formula; symmetry; system; experiment; theory; remark; result
NaCa3Hf4N8; R-3m; -; -; DFT (r2SCAN); the magnetic order is undecided; magnetization M 0.04 μ_B/atom
YAG (yttrium aluminium garnet); -; -; band gap = 8.0 eV, optical gap = 6.2 eV (garnet, approximate, ultraviolet absorption); hybrid DFT (HSE06); -; "theoretical min. direct gap 6.26 eV; bandgap calculated with spin–orbit coupling (SOC) 6.24 eV"
NbSiP; Pnma; (101) surface; -; BEEF-vdW, on RPBE's structures; -; adsorption energy ΔE_H calculated with the BEEF-vdW functional -0.63 eV
Ti2Os3Si; P-3m1; -; -; DFT (r2SCAN); -; "density ρ 13.84 g/cm^3; formation energy ΔEcp relative to the most competing phases -3 meV/atom; atomisation energy per atom 7.14 eV per atom"
CrTi2O6; Pmma; -; -; DFT (r2SCAN); the magnetic order is undecided; "maximum local magnetic moment 1.89 μ_B; μ0M 0.26 T; abs(P(EF)) 100 %; energy change from FM to the most stable non-FM ordering 0.0 meV per magnetic atom"
LuNi4Sn; F-43m; (211) surface, spin polarisation off; -; DFT (r2SCAN); -; γ_surf 1.76 J/m²
TiV4W8Hg2; C2/m; -; -; DFT (r2SCAN); -; atomic volume 16.2 Å³/atom
Sr2Ce2O5; Cmcm; -; -; r2SCANh; the magnetic order is undecided; magnetization M 0.22 μ_B/atom
beryllium silicon nitride (BeSiN2); Pca2_1; -; -; DFT (r2SCAN); -; bulk modulus 228 GPa
GeWO4; Cmmm; -; -; r2SCAN+U; -; bulk modulus 262 GPa
Sr2PtTiO6; P2_1/c; substitutional Na on the Sr site (Na_Sr); -; r2SCAN, against HSE06's band edges; -; "EA − EV of the dopant 0.28 eV; trap depth of the deepest defect level, relative to the nearest band edge 0.28 eV"
Mg3Al2Si3O12; Ia-3d; gap: HSE06, wavelength: 589, thickness: 500; refractive index = 1.74 (pyrope, at 589 nm, approximate, near-pure mineral); r2SCAN with independent particles and HSE06's gap, at long wavelengths; -; "long-wavelength refractive index (IPA) 1.68; Δn(ω→0) in the IPA 0.000"